First-principles data

Cr2B (Fddd), +4.5% uniaxial strain along [100], other dimensions held / r2SCAN+rVV10 (remark: doubtful: the average over energy may be far from the value at the Fermi level itself, and can even change the other way) / density of states within about 0.4 eV of the Fermi level 0.779 states/eV per atom
Co6Ge6Ti (P6/mmm, #191), -0.75% uniaxial strain along [0001] / DFT (r2SCAN) / lattice constant a 4.999 Å / lattice constant c 7.545 Å / density 8.513 g/cm³ / mean distance to the nearest neighbour 2.405 Å / shortest distance from Ti to its first shell of neighbours 2.514 Å / longest distance from Ti to its first shell of neighbours 3.129 Å
AlBa4InSb2Sn2 (Pm, #6), on the lattice of Ba4AlInSn2As2 / DFT (PBEsol) / mean distance to the nearest neighbour 3.056 Å / mean distance from the Sb site to its first shell of neighbours 2.822 Å
HgPb4S5 (I4, #79) / DFT (PBEsol) / volume 24.7 Å³/atom
cubic double perovskite Ba2NbO6Y / DFT (PBEsol) (remark: doubtful) / hole mass (harmonic mean over directions) 1.394 m_e
AlFeO3 (R3c, #161) / CHGNet 0.3.0 (machine-learned potential) (remark: not the ground state) / shear modulus (Hill average) 73.94 GPa / Young's modulus (Hill average) 191.3 GPa / elastic constant C11 268.1 GPa / elastic constant C12 120.0 GPa / elastic constant C13 93.37 GPa / elastic constant C33 245.4 GPa
SnZr2 (P63/mmc, #194), on the lattice of Ti2Sn / SevenNet-0 (machine-learned potential) / elastic constant C44 33.38 GPa / Poisson's ratio (Hill average) 0.398 / longitudinal speed of sound in a polycrystal 5.947 km/s / transverse speed of sound in a polycrystal 2.447 km/s / elastic Debye temperature 311.5 K
SiO2 (Fd-3m) / DFT (PBEsol) / static dielectric constant 3.8; vs observed: SiO2 (phase not stated): static permittivity 3.9
Au4Bi3Ga3 (P3m1, #156) / DFT (r2SCAN) / density of states within about 0.2 eV of the Fermi level 0.389 states/eV per atom
CKN (Cc, #9), at 0.5 GPa / DD-PBE0 / onset of strong absorption (10 per μm) 10.70 eV / reflectance at 589 nm 3.047 % / refractive index at 589 nm 1.423 / extinction coefficient at 589 nm 0.000 / refractive index at 193 nm 1.492 / extinction coefficient at 193 nm 0.000; vs observed: CKN (Fm-3m) at ambient pressure: refractive index 1.41 (single crystal, at 589 nm, 298 K)
C2I4O2Pt2 (C2/c), -2.25% biaxial strain in the (001) plane / r2SCANh / calculated band gap 2.41 eV
BiLi6O8Ta (Fmm2, #42), -2% uniaxial strain along [010] / DFT (r2SCAN) / energy relative to the unstrained cell 1.853 meV/atom / uniaxial stress, positive in tension -3.092 GPa
CO2-III (Cmce) / rVV10 / mean electron effective mass 0.71 m_e
PtAg3Cu4 (Pmm2), +1.5% biaxial strain in the (100) plane / DFT (r2SCAN) / longest distance from Pt to its first shell of neighbours 2.881 Å / strain normal to the (100) plane -2.107 %
Cd6InSb (I4/mmm) / DFT (r2SCAN) / elastic constant C11 60.68 GPa / elastic constant C12 28.02 GPa / elastic constant C13 38.58 GPa / elastic constant C33 111.7 GPa / elastic constant C44 -4.88 GPa
LaSnSbO6 (P312) / hybrid DFT (HSE06) / lattice constant a 5.336 Å / lattice constant c 5.199 Å / density 6.157 g/cm³ / mean distance to the nearest neighbour 2.051 Å
Bi5Ca2In (I4/mmm, #139) / PET-OMat-S (machine-learned potential) / formation energy -0.37 eV/atom
In4PSb3 (R3m, #160) / DFT (r2SCAN) / volume 32.8 Å³/atom
S2Ti (P63mc, #186) / r2SCAN+rVV10 / volume 19.6 Å³/atom; vs observed: S2Ti (C2/m): volume 39.12 Å³/atom (diffraction)
Sn3PbO8 (Pm), -2% biaxial strain in the (001) plane / CAM-B3LYP / calculated band gap 4.78 eV
WSSe, sheet / DFT (LDA) (remark: doubtful) / ionization energy 6.03 eV
MoS6TiV (P3m1, #156) / r2SCAN+rVV10 / spin polarisation near the Fermi level -20.99 % / largest spin moment on one atom 0.997 μB
CdPb3Sn2Te6 (C2/m, #12) / MACE-MPA-0 (machine-learned potential) (remark: without LO-TO splitting) / highest zone-center phonon frequency 107 cm-1
BaLuO8P2 (P-3m1, #164), -2% biaxial strain in the (0001) plane / optB86b-vdW / density of states within about 0.4 eV of the Fermi level 0.753 states/eV per atom
W7Ni (Im-3m) / PET-OMat-S (machine-learned potential) / volume 15.6 Å³/atom
GeLi5 (R32, #155) / DFT (PBEsol) / formation energy -0.22 eV/atom
Cl2GaI2Y (P-1, #2), +2% biaxial strain in the (001) plane, other dimensions held / r2SCAN+rVV10 / calculated smallest direct gap 2.116 eV
MoSe2 (R-3m) / rev-vdW-DF2 / volume 20.0 Å³/atom
TiAg (Pm-3m) / DFT (PBEsol) / volume 16.9 Å³/atom; vs observed: TiAg (P4/mmm): volume 17.17 Å³/atom (diffraction)
ClI2Li3 (Imm2, #44) / MACE-MPA-0 (machine-learned potential) / bulk modulus 19 GPa
H2I4KRb (I422, #97), +3% uniaxial strain along [100] / DFT (r2SCAN) / volume 36.9 Å³/atom
Cu2Se4TiZn (I-42m, #121) / DFT (r2SCAN) / mean electron effective mass 1.17 m_e